Cd2PI (R3m), -0.5% biaxial strain in the (0001) plane; DFT (LDA); volume 29.8 Å³/atom
Si8V3W (Immm); DFT (LDA); density of states within about 0.4 eV of the Fermi level 0.378 states/eV per atom
Co2CS (Pmn21); DFT-PBE; volume 11.1 Å³/atom
HNaO5Zr2 (Cm); BLYP; mean electron mass 1.44 m_e
AlAs2In2P (Cm), at 4 GPa; DFT-PBE; longest distance from Al to its first shell of neighbours 2.456 Å; change in volume -5.821 %
ordered Hf0.5Ti0.5IrSi2 (Pm); DFT-PBEsol; energy of formation -0.56 eV/atom
CsCl-type AuZn, at 10 GPa; PET-OMat-S (machine-learned potential); volume 15.0 Å³/atom; vs experiment: AuZn (Pm-3m) at ambient pressure: volume = 15.58 Å³/atom (diffraction)
α-cristobalite O2Si (P4_12_12), +3.6% biaxial strain in the (001) plane; BKS (force field); energy relative to the unstrained cell 7.435 meV/atom; mean in-plane stress, positive in tension 2.227 GPa